Computed values

CdBeSSe (#31) | LDA (remark: doubtful: it includes the strain energy of another functional's geometry) | ΔEf: -0.7 eV/atom
In2CuO4 (P4/ncc) | PBEsol+DMFT (remark: not the ground state) | calculated band-gap energy: 1.7 eV
SnSiGe2 (Pmm2), -2.4% uniaxial strain along [100] | LDA | V/N: 24 Å3/atom
PdFeOTe (#129), -1.5% strain along the [110] axis, no transverse cell relaxation | MACE-MPA-0 (machine-learned potential) (remark: doubtful: this method may have relaxed the cell to another structure than the given one) | minimum optical phonon frequency ω_min at the Γ point (imaginary modes negative): 34.74 1/cm
Nb-Rh-Pd compound NbRh2Pd (#123) | HSE06 | calculated band-gap energy: 0.0 eV
Zr6ScGa2C3 (zirconium scandium gallium carbide) (#12) | r2SCAN+D3(BJ)-ATM | density of electronic states g(E) within roughly 0.4 eV on either side of the Fermi level: 0.726 states/eV per atom
In3Ga2P2Sb3 (#5) | HSE06 | calculated band-gap energy: 0.8 eV
CaN2 (calcium nitride) (#139) | PBEsol | elastic constant C13: 30.49 GPa | elastic constant C33: 361.4 GPa | elastic constant C44: 22.26 GPa | ν_VRH: 0.296 | polycrystalline longitudinal elastic wave velocity vl: 7.039 km/s | shear sound speed (polycrystalline): 3.791 km/s
In3AlAs2Sb2 (#35), +1% strain along the [010] axis, no transverse cell relaxation | CAM-B3LYP | calculated minimum direct band gap: 2.683 eV
AlBP2 (#156), 3 GPa | HSE12 | calculated minimum direct band gap: 2.493 eV
InGaB2N4 (#121) | PBEsol | direction-averaged n(0): 2.515
ZrTi5Te4 (zirconium titanium telluride) (#65) | optB88-vdW (remark: doubtful: it includes the strain energy of another functional's geometry) | Zr3Te2–Ti3Te2 mixing energy (I4/mmm endmembers as reference): 16.52 meV per atom
hexagonal WC, +2.4% [0001] uniaxial strain | HSE06 (remark: without LO-TO splitting) | highest optical phonon frequency at Γ: 626 1/cm
B4N3As (#156) | GFN1-xTB (tight binding) | calculated minimum direct band gap: 1.158 eV
SbAsS2F2 (#31) | SevenNet-l3i5+D3(BJ) (machine-learned potential) (remark: doubtful: it relaxed to a cell whose proportions differ from the given one's by over 8%) | minimum optical phonon frequency ω_min at the Γ point (imaginary modes negative): -47.09 1/cm
AlB2P3 (#156) | HSE06 | V/N: 14 Å3/atom
WP2 (tungsten phosphide) (#12), under biaxial strain of +1.5% in the (100) plane | r2SCAN+SOC | density of electronic states g(E) within roughly 0.2 eV on either side of the Fermi level: 0.269 states/eV per atom
Sc2S3 (scandium sulfide) (#12), -1.5% [010] uniaxial strain | PET-OMat-S (machine-learned potential) | V/N: 21 Å3/atom
hcp Co, +2% [1-100] uniaxial strain | PET-OMat-S (machine-learned potential) | V/N: 11 Å3/atom; vs measured: unstrained Co (P63/mmc): volume = 11.08 Å³/atom (diffraction)
MoTi3C4 (molybdenum titanium carbide) (#139) | PBEsol | V/N: 10 Å3/atom
K2Cu2SeTe (#187) | PBEsol | V/N: 26 Å3/atom
BaPb4SnS6 (C2/m) | WC | conduction-band effective mass: 0.19 m0
MgCd2ZnO4 (magnesium cadmium zinc oxide) (#8) | MACE-MPA-0 (machine-learned potential) | ΔEf: -1.6 eV/atom
VGeS4 (#109) | LDA (remark: doubtful: it includes the strain energy of another functional's geometry) | VS2–GeS2 mixing energy (P42/mnm endmembers as reference): -8.959 meV per atom
Si3Ni2 (I4/mmm) | PET-OMat-S (machine-learned potential) | V/N: 12 Å3/atom
ZrSn2S3Se3 (#156) | r2SCAN+D3(BJ) (remark: without LO-TO splitting) | highest optical phonon frequency at Γ: 333 1/cm
Li2BaSiS4 (#121) | PBEsol | elastic constant C13: 29.66 GPa | elastic constant C33: 60.55 GPa | elastic constant C44: 21.83 GPa | ν_VRH: 0.280 | polycrystalline longitudinal elastic wave velocity vl: 5.028 km/s | shear sound speed (polycrystalline): 2.779 km/s
Mg4Ga4P3N (#107) | PET-OMAD-S (machine-learned potential) | ΔEf: -0.3 eV/atom
tetradymite-type Bi2Te2Se, +3.6% shear deformation between [11-20] and [1-100] | rev-vdW-DF2 (remark: without LO-TO splitting) | highest optical phonon frequency at Γ: 145 1/cm; vs measured: unstrained Bi2Te2Se (R-3m): highest zone-centre phonon = 154.7 cm⁻¹ (4 K, Raman scattering)
Ba2Cd2As2O (#139) | PBEsol | V/N: 25 Å3/atom
Hg5Zn2Te7 (mercury zinc telluride) (#119) | Stillinger-Weber (force field) | minimum optical phonon frequency ω_min at the Γ point (imaginary modes negative): 21.22 1/cm
Y-Pd-Zn-Al compound YPdZn2Al (#44) | HSE06 | density of electronic states g(E) within roughly 0.2 eV on either side of the Fermi level: 0.443 states/eV per atom | isotropic shear modulus μ (Hill approximation): 25.50 GPa | VRH Young's modulus: 69.68 GPa | ν_VRH: 0.366 | polycrystalline longitudinal elastic wave velocity vl: 4.365 km/s | shear sound speed (polycrystalline): 2.006 km/s